Computed values

Sc2Se2S [#12] / hybrid DFT (HSE06) / calculated minimum direct band gap: 2.37 eV
K2Te2 [#194] / hybrid DFT (HSE06) / calculated minimum direct band gap: 1.50 eV / mass density: 3.24 g/cm³ / E_hull (compound itself excluded from the hull): -22 meV per atom
UPt3 [P63/mmc], (10-13) surface / DFT (r2SCAN) / WF: 4.39 eV
ZrFe4Ge2 [#58] / DFT (r2SCAN) / highest magnetic moment on any atom: 2.70 Bohr magnetons / magnetization: 1.15 T / absolute spin polarisation at the Fermi level: 4 % / energy change from FM to the most stable non-FM ordering: 39 meV per magnetic atom
(100) VRe2O9 surface [#130] / r²SCAN+rVV10 / surface energy σ: 0.39 J m-2
AgCrTiS4 [#24] / DFT (r2SCAN) / mass density: 4.14 g/cm³ / E_hull (compound itself excluded from the hull): 4 meV per atom / cohesive energy: 4.33 eV atom⁻¹
(001) RbPb2F5 surface [#71] / r²SCAN+rVV10 / surface energy σ: 0.30 J m-2
Mg3TeO6 [#148] / DFT (r2SCAN) / net spin moment: 0.00 Bohr magnetons per atom
(10-17) ordered MgSe0.8S0.2 surface [#166] / DFT (r2SCAN) / surface energy σ: 0.51 J m-2
ScCl3 [#12] / r²SCAN+rVV10 / volume per atom: 25.7 Å3/atom; vs expt.: ScCl3 (R-3): volume 26.11 Å³/atom (293 K, diffraction)
(010) PbS surface [#63] / r²SCAN+rVV10 / valence band maximum below the vacuum level: 4.57 eV; vs expt.: PbS (Fm-3m): ionisation energy 5 eV (photoemission threshold)
La12Ni6Ga [#204] / DFT (r2SCAN) / volume per atom: 27.6 Å3/atom
K2V3O8 [P4bm] / r²SCAN+U / shear elastic modulus: 19 GPa / elastic modulus: 50 GPa
Gd5Pb3 [P63/mcm] / DFT (r2SCAN) / mass density: 9.56 g/cm³ / E_hull (compound itself excluded from the hull): -34 meV per atom / cohesive energy: 4.27 eV atom⁻¹ / N(E_F): 0.30 per eV per atom
(017) La3Ni4Si4 surface [#71], non-spin-polarized / DFT (r2SCAN) / surface energy σ: 1.17 J m-2
(11-1) LiFe2I6 surface [#15] / DFT (r2SCAN) / valence band maximum below the vacuum level: 6.41 eV
La3ZnO6 [#36] / DFT (r2SCAN) / B_0: 110 GPa
NaNbO2 [#194] / r²SCAN+rVV10 / net spin moment: 0.00 Bohr magnetons per atom
columbite-type MgNb2O6 / hybrid DFT (HSE06) / modulus of elasticity (HSE06): 196 GPa / shear elastic modulus: 76.6 GPa / bulk modulus calculated with the HSE06 hybrid functional: 150 GPa
TlSeS [C2/c], (111) surface / r²SCAN+rVV10 / surface energy σ: 0.23 J m-2
P2Br4 [P-1], (001) surface / r²SCAN+D4 / surface energy σ: 0.09 J m-2
Li4Ni3Sn3Nb2O16 [#8] / r²SCAN+U / calculated minimum direct band gap: 2.57 eV / calculated band gap including spin-orbit coupling: 2.56 eV
MgIn8 [#139] / DFT (r2SCAN) / B_0: 44 GPa
NiVO4 [#63] / r²SCAN+U / mass density: 4.31 g/cm³